Computed values

| compound | symmetry | system | expt. | method | remark | result |
|---|---|---|---|---|---|---|
| LuSH | P63/mmc | - | - | HSE06 | - | formation enthalpy -1.63 eV per atom |
| barium lanthanum tantalum oxide Ba2LaTaO6 | C2/m | - | - | TM | - | computed E_gap 3.64 eV |
| Ti2VCN2 | Cm | - | - | PBEsol | - | frequency of the lowest Γ-point optical mode (negative values denote imaginary frequencies) 203.2 cm⁻¹ |
| InGaB4N6 | Cm | - | - | HSEsol+SOC | - | computed smallest direct gap 1.874 eV |
| rubidium aluminum fluoride Rb2AlF6 | P-3m1 | - | - | WC | without LO-TO splitting | ω_max(Γ) 565 cm⁻¹ |
| hexagonal delafossite ScCuO2 | - | at a pressure of 5 GPa | ScCuO2 (P63/mmc) at ambient pressure: volume = 12.77 Å³/atom (50 K, diffraction) | r2SCAN | - | mean atomic volume 12.4 Å³ per atom |
| ScIrGa intermetallic | P-6m2 | - | - | PET-MAD-S 1.6 (machine-learned potential) | - | GH 49.96 GPa; E_VRH 133.8 GPa; elastic tensor component C11 261.3 GPa; elastic tensor component C12 164.1 GPa; elastic tensor component C13 70.01 GPa; elastic tensor component C33 177.2 GPa |
| hafnium zirconium niobium germanide HfZrNb2Ge2 | I4mm | - | - | r2SCAN | without LO-TO splitting | ω_max(Γ) 288 cm⁻¹ |
| MoPd2Zn intermetallic | I4/mmm | - | - | MACE-MPA-0 (machine-learned potential) | - | formation enthalpy -0.04 eV per atom |
| Sc3AsS2Se4 | Cm | - | - | LDA | - | computed E_gap 0.82 eV |
| Zr3S4Se2 | P3m1 | - | - | rVV10 | without LO-TO splitting | ω_max(Γ) 321 cm⁻¹ |
| beryllium zinc sulfide BeZn3S4 | P3m1 | - | - | PBEsol | - | ΘD (elastic) 397.9 K |